{"formula": "BeMn2O3", "sg": "Imm2", "xc": "r2SCAN+rVV10", "remark": "not the ground state", "magnetic moment [Bohr magnetons per atom]": 1.67}
{"formula": "ordered TiPtGe0.5Sn0.5", "sg": "R3m", "xc": "DFT (r2SCAN)", "heat of formation [eV/atom]": -0.94}
{"formula": "Sr2GeO4", "sg": "I4/mmm", "case": "-1% biaxial strain in the (001) plane", "xc": "rigid-ion Morse (force field)", "volume per atom [Å³ per atom]": 13.0}
{"formula": "IrNi", "sg": "Pm-3m", "case": "on the lattice of IrAl", "xc": "DFT (LDA)", "near-Fermi-level density of states (DOS, window half-width ≈ 0.2 eV) [states/eV per atom]": 1.412, "mean magnitude of the group velocity on the Fermi surface [10⁵ m/s]": 3.552, "highest spin moment of any atom [μ_B]": 0.000}
{"formula": "Fe2Ni3Ag", "sg": "P4/mmm", "xc": "DFT (r2SCAN)", "remark": "doubtful: it relaxed to a cell whose proportions differ from the given one's by over 8%", "volume per atom [Å³ per atom]": 12.2}
{"formula": "Ti6Al2C", "sg": "P-62m", "xc": "DFT (PBEsol)", "lowest optical phonon frequency at Γ (imaginary shown as negative) [1/cm]": 110.2, "e-ph resistivity at 300 K (I ∥ ab) [uOhm cm]": 187.7, "ρ_ph(300 K) along c [uOhm cm]": 21.63, "λ": 0.348, "mean free path of electrons at 300 K [nm]": 2.953}
{"formula": "ordered Mg0.125Cd0.25Zn0.625S", "sg": "P3m1", "xc": "AK13", "calculated lowest direct bandgap [eV]": 3.275}
{"formula": "LuTaAs2", "sg": "P63/mmc", "xc": "hybrid DFT (HSE06)", "volume per atom [Å³ per atom]": 19.8}
{"formula": "Ta3Sb2", "sg": "R-3m", "xc": "DFT (r2SCAN)", "volume per atom [Å³ per atom]": 21.2}
{"formula": "SnPbGe2", "sg": "Pmc21", "xc": "hybrid DFT (HSE06)", "heat of formation [eV/atom]": 0.17}
{"formula": "In2STeSe", "sg": "Cc", "xc": "r2SCAN-L", "remark": "doubtful", "hole effective mass m_h* harmonically averaged over directions [m_e]": 0.549}
{"formula": "bismuth niobate", "sg": "C2", "xc": "optB88-vdW", "calculated electronic band gap [eV]": 2.50, "expt.": "BiNbO4 (phase not stated): band gap 2.6 eV"}
{"formula": "La2Ir2Ni", "sg": "Immm", "case": "+1.5% biaxial strain in the (001) plane", "xc": "DFT (r2SCAN)", "near-Fermi-level density of states (DOS, window half-width ≈ 0.2 eV) [states/eV per atom]": 0.464, "energy relative to the unstrained structure [meV/atom]": 6.177, "mean in-plane stress (negative in compression) [GPa]": 3.078}
{"formula": "Ta3Au", "sg": "P4/mmm", "xc": "DFT (r2SCAN)", "volume per atom [Å³ per atom]": 17.7, "expt.": "Ta3Au (Pm-3n): volume 17.78 Å³/atom (diffraction)"}
{"formula": "Ru2PtAl3", "sg": "Cmmm", "xc": "DFT (PBEsol)", "near-Fermi-level density of states (DOS, window half-width ≈ 0.2 eV) [states/eV per atom]": 0.271, "Voigt–Reuss–Hill shear modulus [GPa]": 122.1, "aggregate Young's modulus Y (VRH) [GPa]": 308.9, "Drude ħω_p (rms average over x, y and z) [eV]": 5.090, "ρ × λ (directional average) [10⁻¹⁶ Ω m²]": 15.36, "ν (Hill average)": 0.264}
{"formula": "Ge7S5SeTe", "sg": "R3m", "xc": "DFT (r2SCAN)", "remark": "doubtful: it relaxed to a cell whose proportions differ from the given one's by over 8%", "electron effective mass [m_e]": 0.27}
{"formula": "Cs2CaH2F2", "sg": "I4/mmm", "case": "at 4 GPa", "xc": "DFT (PBEsol)", "remark": "without LO-TO splitting", "highest optical phonon frequency at Γ [1/cm]": 1088}
{"formula": "MgAg2SiSe4", "sg": "I-42m", "xc": "PET-OMAD-S (machine-learned potential)", "remark": "without LO-TO splitting", "highest optical phonon frequency at Γ [1/cm]": 401}
{"formula": "Bi4O7", "sg": "P-1", "xc": "DFT (r2SCAN)", "maximum first-shell O–neighbour separation r_max [Å]": 2.660}
{"formula": "InCl2Br", "sg": "Cm", "xc": "DFT (r2SCAN)", "remark": "doubtful: it includes the strain energy of another functional's geometry", "heat of formation [eV/atom]": -1.30}
{"formula": "Cu3AsS2Se2", "sg": "C2", "xc": "DFT (r2SCAN)", "volume per atom [Å³ per atom]": 19.7}
{"formula": "Fe3Al2Sn", "sg": "P-3m1", "xc": "DFT (PBEsol)", "near-Fermi-level density of states (DOS, window half-width ≈ 0.2 eV) [states/eV per atom]": 1.012, "near-E_F spin polarization [%]": -53.62, "Voigt–Reuss–Hill shear modulus [GPa]": 102.8, "aggregate Young's modulus Y (VRH) [GPa]": 260.8, "elastic stiffness c11 [GPa]": 340.3, "elastic stiffness c12 [GPa]": 119.8}
{"formula": "MoCoPt2", "sg": "Cmcm", "xc": "EAM (force field)", "volume per atom [Å³ per atom]": 14.3}
{"formula": "La4CS2", "sg": "Cmmm", "xc": "SevenNet-l3i5 (machine-learned potential)", "lowest optical phonon frequency at Γ (imaginary shown as negative) [1/cm]": 70.19}